DFT results

Task: estimate the PET-OMat-S (machine-learned potential) result for orthorhombic RbAuSe in Cmcm (+1.6% biaxial strain in the (100) plane) (remark: doubtful: it relaxed to a cell whose proportions differ from the given one's by over 8%).
Answer: volume 36.9 Å³ per atom
Experimentally, unstrained RbAuSe (Cmcm) has a volume of 31.76 Å³/atom (diffraction).

Q: What does PBE give for rhombohedral SrLi4CTe in R3m (at 6 GPa) (remark: doubtful: the gap is so narrow that the bands may be crossed or inverted)?
A: The computed band gap is 0.02 eV.

Q: What does LDA give for orthorhombic LiPt4Au2Cd in Pmmm?
A: The lattice constant a is 2.774 Å, the lattice constant b is 5.510 Å, the lattice constant c is 8.028 Å, the density is 17.51 g/cm³ and the mean distance to the nearest neighbour is 2.723 Å.

Q: What does GLLB-SC give for tetragonal HfZrGe2O8 in I-4?
A: The computed smallest direct gap is 6.942 eV.

Task: estimate the PBEsol result for rhombohedral In5P3AsSb in R3m (remark: doubtful: it relaxed to a cell whose proportions differ from the given one's by over 8%).
Answer: volume 27.7 Å³ per atom

Task: estimate the PET-OMat-S (machine-learned potential) result for trigonal Sc2YN3 in P-3m1.
Answer: volume 12.6 Å³ per atom

Task: estimate the AM05 result for ilmenite-type LN.
Answer: energy relative to the R-3c structure -10.61 meV/atom

Q: What does r2SCAN give for orthorhombic ordered In0.25Ga0.75As in Amm2?
A: The longest distance from As to its first shell of neighbours is 2.597 Å.